DFT results

We ran r2SCAN on Gd3Pd6Al2 (Im-3m) and found that its volume is 19.3 Å³ per atom.
When the (210) surface plane of Nb6PdPt (Pm-3) is calculated with r2SCAN, the surface energy is 2.55 J/m².
When niobium substituting for tellurium in Ga7Te10 (R32) is calculated with r2SCAN+rVV10, against HSE06's band edges, the defect's donor level, below the conduction-band bottom is 0.84 eV, the defect's acceptor level, above the valence-band top is 0.74 eV and the defect's deepest level, from the nearer band edge is 0.74 eV.
When pyrochlore erbium titanate is calculated with HSE06, the volume is 11.4 Å³ per atom.
We ran r2SCAN on the (100) surface of Cr3Ni12Zn (P4/mmm) and found that its surface energy is 2.45 J/m².
When Zr2H3 (P42/mcm) is calculated with r2SCAN, the bulk modulus is 133 GPa.
Experiment gives Ba3(PO4)2 (R-3m) a volume of 14.63 Å³/atom (300 K, diffraction). When Ba3(PO4)2 (R-3m) is calculated with r2SCAN, the volume is 14.7 Å³ per atom.
We ran r2SCAN on ScRhAl (Pnma) and found that its density is 5.72 g/cm³, its energy above competing phases is 33 meV/atom, its cohesive energy is 5.32 eV/atom and its states at Fermi level is 0.58 per eV per atom.
When kesterite Cu2BeSnSe4 is calculated with r2SCAN+rVV10, the density is 5.57 g/cm³, the energy above competing phases is 19 meV/atom and the cohesive energy is 3.78 eV/atom.
We ran r2SCAN+rVV10 on SbTeSe4 (P2/m) and found that its energy of formation is -0.09 eV per atom.
We ran r2SCAN on TiNbB2 (Amm2) and found that its shear modulus is 198 GPa and its Young's modulus is 468 GPa.
We ran r2SCAN+rVV10 on Bi7OsSb24S48 (P1) and found that its energy of formation is -0.30 eV per atom.
We ran r2SCAN+U on the (10-12) surface of CrThSbO6 (P-31c) and found that its surface energy is 1.29 J/m².
We ran HSE06 on RbCu2I3 (Pnma) and found that its calculated band gap is 3.59 eV.
We ran r2SCAN on La2Ni2Ge (Immm) and found that its net moment is 0.00 μB per atom.
We ran PBEsol on Hf5Sb3 (Pnma) and found that its volume is 21.4 Å³ per atom.